First-principles data

La2Te3 (Fddd) | AM05 | calculated band gap: 1.1 eV [experiment: La2Te3 (I-43d): band gap 1.4 eV]
Ti2PtAl3 (Imma), neutral Ti vacancy (next to 10 Al and 2 Ti), 24-atom cell | r2SCAN-L | density of states within about 0.4 eV of the Fermi level: 0.643 states/eV per atom
Y8Sn5Bi (I-4), neutral Bi-on-Y antisite (site 1 of 2), 28-atom cell, from the pure elements | PET-OMAD-S (machine-learned potential) | formation energy: 1.7 eV
In4Bi3SbS8 (R-3m) | DFT-r2SCAN | formation energy: -0.5 eV per atom
WMoS2Se2, As substituting for S (next to 2 Mo and 1 W) in a sheet, 1 in 12 | N12 (remark: doubtful) | work function: 4.9 eV
LiNbO3-type MgTiO₃ (No. 161), Ir on the Ti site (Ir_Ti), 25% Ir-doped | DFT-r2SCAN | calculated gap between filled and empty levels: 0.191 eV
Ti2MoSi2 (P4/mbm), W substituting for Mo, 1 in 6 | DFT-r2SCAN | substitution energy: 0.3 eV
trigonal Cs₃Bi₂Br₉ | r2SCAN+rVV10 | calculated widest gap near the Fermi level: 2.843 eV | calculated gap between filled and empty levels: 2.843 eV [experiment: optical gap 2.84 eV (spectroscopic ellipsometry)]
BaV₃O₈ (No. 11), F on the O site (F_O) (site 3 of 6), 1/32 substitution | DFT-r2SCAN | net spin moment of the cell: 5 μB | largest spin moment on one atom: 0.770 μB
Pd₆InSb (No. 139) | r2SCAN+SOC (remark: doubtful: it includes the strain energy of another functional's geometry) | formation energy: -0.3 eV per atom
CaCu5-type SrPt₅, neutral Pt-site vacancy (V_Pt) (6-fold site), strontium-rich, 36 atoms/cell | PET-OMAD-S (machine-learned potential) | formation energy: 0.6 eV
1T-SnS₂, Ru on the Sn site (Ru_Sn), 1/9 substitution | DFT-PBEsol | net spin moment of the cell: 0.000 μB | largest spin moment on one atom: 0.000 μB
Hf₆VAs₂ (No. 157), Ta on the Hf site (Ta_Hf) (12-fold site), 1/18 substitution | DFT-PBEsol | density of states within about 0.4 eV of the Fermi level: 0.744 states/eV per atom
Sr (No. 229), (111) slab, t_film = 10.8 Å | WC | surface energy: 0.7 J/m²
NbMo₃Se₈ (No. 187), As on the Se site (As_Se) (site 2 of 4), 1/24 substitution | DFT (LDA) | density of states within about 0.4 eV of the Fermi level: 0.355 states/eV per atom
CsBaIrH₆ (No. 216) | vdW-DF | bulk modulus: 28 GPa
Rh₂Ni₂AsP (No. 99), neutral As-site vacancy (V_As), periodic cell with 24 atoms | DFT-PBEsol | mean outward shift of the defect site's first shell of neighbours: -0.027 Å | largest shift of a host atom: 0.048 Å
Zr₂VFe₃ (No. 166), W on the Zr site (W_Zr), 1/8 substitution | DFT-r2SCAN (remark: doubtful) | lattice constant a: 5.059 Å | lattice constant c: 12.23 Å | mean distance from the doped site to its 16 nearest neighbours: 2.952 Å | change in volume per atom: -1.983 %
AuCu₄Zn₄ (No. 139) | SevenNet-l3i5 (machine-learned potential) | elastic constant C44: 14.55 GPa | Poisson's ratio (Hill average): 0.433 | longitudinal speed of sound in a polycrystal: 3.835 km/s | transverse speed of sound in a polycrystal: 1.319 km/s | elastic Debye temperature: 186.9 K
Ti₃Ni₂Au₃ (No. 189), Hg on the Au site (Hg_Au), 1/9 substitution | DFT-r2SCAN | lattice constant a: 6.790 Å | lattice constant c: 3.065 Å | mean distance from the doped site to its 12 nearest neighbours: 2.883 Å | change in volume per atom: 0.815 %
Sr₂CaPt₆PdB₂ (No. 12), Ag on the Pt site (Ag_Pt), 1/18 substitution | SOGGA (remark: doubtful: it includes the strain energy of another functional's geometry) | substitution energy: 1.4 eV
Fr₂NaInF₆ (No. 225), (110) slab, t_film = 12.7 Å | HISS | ionization potential: 9.7 eV
SrAg₂Al₃ (No. 191), Au on the Ag site (Au_Ag), 1/12 substitution | DFT-HSE06 | density of states within about 0.4 eV of the Fermi level: 0.235 states/eV per atom
Ca₅GaGe₂ (No. 140), neutral antisite Ge on the Ga sublattice (Ge_Ga), supercell size: 32 atoms, reference: pure elements | rVV10 (remark: doubtful: it includes the strain energy of another functional's geometry) | formation energy: -0.7 eV